Simulation summary

SevenNet-l3i5 (machine-learned potential) predicts that ordered Hg₀.₅Zn₀.₅S₀.₇₅Se₀.₂₅ (space group P3m1) has a bulk modulus of 52 GPa.

rigid-ion Morse (force field) predicts that GeSn3O8 (space group C2/m) has a bulk modulus of 229 GPa.

EAM (force field) gives fcc Pd a bulk modulus of 195 GPa. As measured, Pd (Fm-3m) has a bulk modulus of 189 GPa (fcc).

Stillinger-Weber (force field) predicts that CdZn3Te4 (space group P-43m) has a bulk modulus of 54 GPa.

PET-OMat-S (machine-learned potential) gives CoPtNi2 (space group Cmmm) a bulk modulus of 199 GPa.

PET-OMAD-S (machine-learned potential) predicts that Ga₃PAs₂ (space group P3m1) has a bulk modulus of 68 GPa.

MACE-MPA-0+D3(BJ) (machine-learned potential) gives SI₂ (space group P4₂/mnm) (on the lattice of SeI2) a bulk modulus of 9 GPa.

r2SCAN gives Y₂O₃ (yttrium oxide) (space group P-4m2) a bulk modulus of 118 GPa. In experiments on Y2O3 (Ia-3), the bulk modulus is 143 GPa.

LDA gives In₂GaP₂Bi (space group P3m1) a bulk modulus of 61 GPa.

MACE-MPA-0 (machine-learned potential) predicts that Li2SrTaNbO7 (space group P4/nmm) has a bulk modulus of 120 GPa.

PET-OMat-S (machine-learned potential) gives LiLu4GaS8 (space group F-43m) a bulk modulus of 56 GPa.

MACE-MPA-0 (machine-learned potential) gives ordered ZnGa₁.₅Al₀.₅O₄ (space group R-3m) a bulk modulus of 170 GPa.

SevenNet-l3i5 (machine-learned potential) gives ordered CuIn₀.₅Al₀.₅Te₂ (space group I-4) a bulk modulus of 46 GPa.

PET-MAD-S 1.6 (machine-learned potential) predicts that LaZn₃Si₂ (lanthanum zinc silicide) (space group P6/mmm) has a bulk modulus of 85 GPa.

PBEsol gives fcc Co a bulk modulus of 242 GPa. In experiments on it, the bulk modulus is 182 GPa (300 K).

MACE-MPA-0 (machine-learned potential) gives PbPd3Se4 (space group Pmmm) a bulk modulus of 58 GPa.

RPBE predicts that wurtzite GaSb (space group P6₃mc) has a bulk modulus of 40 GPa. Measurements on GaSb (zincblende, F-43m) find a bulk modulus of 57 GPa.

MACE-MPA-0 (machine-learned potential) predicts that PdNi3SiGe3 (space group Pm) has a bulk modulus of 131 GPa.

SevenNet-0 (machine-learned potential) gives intermetallic Pt₂NiAg₂Cu₇ (space group Pmmm) a bulk modulus of 145 GPa.

PBEsol predicts that Hf3Zr2N5 (space group I4/mmm) has a bulk modulus of 283 GPa.

r2SCAN predicts that rock salt CdSe has a bulk modulus of 70 GPa. Experiment gives CdSe (Fm-3m) a bulk modulus of 74 GPa (6-coordinate, high-pressure phase).

PBE gives La₃InSi (lanthanum indium silicide) (space group Pm-3m) a bulk modulus of 37 GPa.

PET-OMat-S (machine-learned potential) predicts that intermetallic HfTaGa₄ (space group Pmmm) has a bulk modulus of 105 GPa.

PET-OMAD-S (machine-learned potential) predicts that WC-type NbN (on the lattice of WN) has a bulk modulus of 381 GPa. Experiment gives unstrained NbN (hexagonal epsilon-NbN, P63/mmc) a bulk modulus of 373.3 GPa (ceramic, 300 K, ultrasonic interferometry).

MACE-MPA-0 (machine-learned potential) predicts that InAlSe₃ (indium aluminum selenide) (space group R3c) has a bulk modulus of 61 GPa.

SevenNet-l3i5 (machine-learned potential) predicts that SnGePbSiO₈ (space group Imm2) has a bulk modulus of 178 GPa.

MACE-MPA-0 (machine-learned potential) predicts that LiZnP (space group F-43m) has a bulk modulus of 70 GPa.

LDA gives InGa2NAs2 (space group P3m1) a bulk modulus of 79 GPa.

PBE predicts that rock salt ZrN (space group Fm-3m) has a bulk modulus of 251 GPa. In the lab, ZrN (Fm-3m) shows a bulk modulus of 249 GPa (cubic rocksalt).

rigid-ion Morse (force field) predicts that Ba₂ZrSnO₆ (barium zirconium tin oxide) (space group P4/mmm) has a bulk modulus of 166 GPa.

PET-OMat-S (machine-learned potential) predicts that Co₃Ni₂Si₁₀ (cobalt nickel silicide) (space group Immm) has a bulk modulus of 155 GPa.

MACE-MPA-0 (machine-learned potential) gives ordered Na₃OCl₀.₅I₀.₅ (space group P4/mmm) a bulk modulus of 29 GPa.